Simulation summary

| compound | space group | case | experiment | method | calculated bandgap energy [eV] |
|---|---|---|---|---|---|
| alpha-cesium lead triiodide | Pm-3m, #221 | - | - | PBEsol | 1.2 |
| Ba2Hf3O9Sr | P-3m1, #164 | - | - | WC | 3.6 |
| NaPSn | P63mc, #186 | biaxial ε∥ = +3%, (10-10) plane | unstrained NaPSn (P63mc): optical gap 0.95 eV (from a Tauc plot for an indirect gap, at an unstated temperature, by diffuse reflectance) | r2SCAN | 0.8 |
| titanium diselenide | - | two-dimensional (2D) nanosheet, under an in-plane biaxial strain of +1.2% | - | PBEsol | 0.0 |